Calculated properties

Q: What does r2SCAN meta-GGA give for Rb2TaNbO6 (space group Pmm2) (at p = 20 GPa)?
A: The mean atomic volume is 12.1 Å^3/atom.

Task: estimate the PET-MAD-S 1.6 (machine-learned potential) result for InBSb2 (space group R3m).
Answer: mean atomic volume 25.6 Å^3/atom

Q: What does PBE+U give for Eu3Rh8C6 (space group Fmmm)?
A: The mean atomic volume is 13.7 Å^3/atom.

Task: estimate the rev-vdW-DF2 result for SbB7N8 (space group Amm2).
Answer: mean atomic volume 10.1 Å^3/atom

Task: estimate the PET-OMAD-S (machine-learned potential) result for LaAgPbSb (space group P4/nmm) (+1.5% equibiaxial strain in (110)).
Answer: mean atomic volume 26.5 Å^3/atom

Q: What does GFN1-xTB (tight binding) give for InGaN2 (space group P3m1)?
A: The mean atomic volume is 15.0 Å^3/atom.

Q: What does PET-OMAD-S (machine-learned potential) give for Hf2ZrGeSi2N8 (space group C2) (+2% uniaxial strain along [010])?
A: The mean atomic volume is 12.0 Å^3/atom.

Task: estimate the SevenNet-0 (machine-learned potential) result for ScInO3 (space group R32).
Answer: mean atomic volume 12.7 Å^3/atom

Task: estimate the PET-MAD-S 1.6 (machine-learned potential) result for ZrMoO5 (space group I4mm).
Answer: mean atomic volume 19.3 Å^3/atom

Task: estimate the DFT (PBEsol) result for GaY2BN4 (space group Pm).
Answer: mean atomic volume 11.7 Å^3/atom

Task: estimate the EAM (force field) result for Mo2Fe (space group Fmmm) (under uniaxial strain of +3% in the [001] direction).
Answer: mean atomic volume 14.6 Å^3/atom

Q: What does MACE-MPA-0+D3(BJ) (machine-learned potential) give for W2SSe3 (space group P2/m) (+2% equibiaxial strain in (001))?
A: The mean atomic volume is 20.4 Å^3/atom.

Q: What does DFT (PBEsol) give for Ti2TaVS8 (space group Cmm2) (+1.5% equibiaxial strain in (100))?
A: The mean atomic volume is 19.1 Å^3/atom.

Task: estimate the PET-OMat-S (machine-learned potential) result for TiGe (space group P63/mmc).
Answer: mean atomic volume 21.8 Å^3/atom

Q: What does MACE-MPA-0 (machine-learned potential) give for Ag3Cu3Sn2 (space group R-3m)?
A: The mean atomic volume is 17.1 Å^3/atom.

Q: What does MACE-MPA-0 (machine-learned potential) give for HfNb4N5 (space group I4/mmm)?
A: The mean atomic volume is 11.2 Å^3/atom.

Q: What does r2SCAN meta-GGA give for TlSe-type InGaSe2 (space group I4/mcm)?
A: The mean atomic volume is 26.1 Å^3/atom.

Task: estimate the DFT (PBEsol) result for HfSiC2 (space group P63mc) (at p = 10 GPa).
Answer: mean atomic volume 12.3 Å^3/atom

Q: What does PBE+D3(BJ) give for NbMo3Se8 (space group Pmm2) (under uniaxial strain of -1.5% in the [001] direction)?
A: The mean atomic volume is 19.7 Å^3/atom.

Q: What does r2SCAN+D3(BJ) give for Ba2AuSbS4 (space group Pmmm) (at p = 0.5 GPa)?
A: The mean atomic volume is 27.9 Å^3/atom.

Q: What does GFN1-xTB (tight binding) give for WMo3S8 (space group Pmm2) (+1% equibiaxial strain in (010)) (remark: doubtful: it relaxed to a cell whose proportions differ from the given one's by over 8%)?
A: The mean atomic volume is 17.9 Å^3/atom.

Task: estimate the DFT (PBE) result for WGeSi (space group Amm2).
Answer: mean atomic volume 14.6 Å^3/atom

Task: estimate the rev-vdW-DF2 result for Al3B5N8 (space group Amm2) (at p = 4 GPa).
Answer: mean atomic volume 9.9 Å^3/atom

Q: What does SevenNet-0 (machine-learned potential) give for Ge2C (space group I-4m2) (remark: doubtful: it relaxed to a cell whose proportions differ from the given one's by over 8%)?
A: The mean atomic volume is 15.1 Å^3/atom.

Q: What does DFT (PBE) give for MgZnSSe (space group Pmm2) (-1% uniaxial strain along [001])?
A: The mean atomic volume is 23.3 Å^3/atom.

Q: What does DFT (PBEsol) give for NbSe2 (space group I41/a)?
A: The mean atomic volume is 22.8 Å^3/atom.
Experiment gives NbSe2 (P-6m2) a volume of 21.56 Å³/atom (diffraction).

Q: What does DFT (PBEsol) give for Pt3Fe2Ni (space group Pmm2)?
A: The mean atomic volume is 13.3 Å^3/atom.

Q: What does rev-vdW-DF2 give for NbMoSe3S (space group P3m1) (+3% equibiaxial strain in (0001))?
A: The mean atomic volume is 21.8 Å^3/atom.

Task: estimate the DFT (PBE) result for Pt2GeSi (space group P21/m) (+1.5% biaxial strain in the (010) plane).
Answer: mean atomic volume 16.4 Å^3/atom

Task: estimate the PET-OMAD-S+D3(BJ) (machine-learned potential) result for orthorhombic perovskite KNbO3.
Answer: mean atomic volume 12.6 Å^3/atom
As measured, it has a volume of 12.94 Å³/atom (diffraction).

Task: estimate the DFT (PBEsol) result for MgNiTi2O6 (space group R3) (+1% equibiaxial strain in (0001)).
Answer: mean atomic volume 10.1 Å^3/atom

Q: What does TPSS give for Ga2TeSe (space group P4/mmm)?
A: The mean atomic volume is 22.8 Å^3/atom.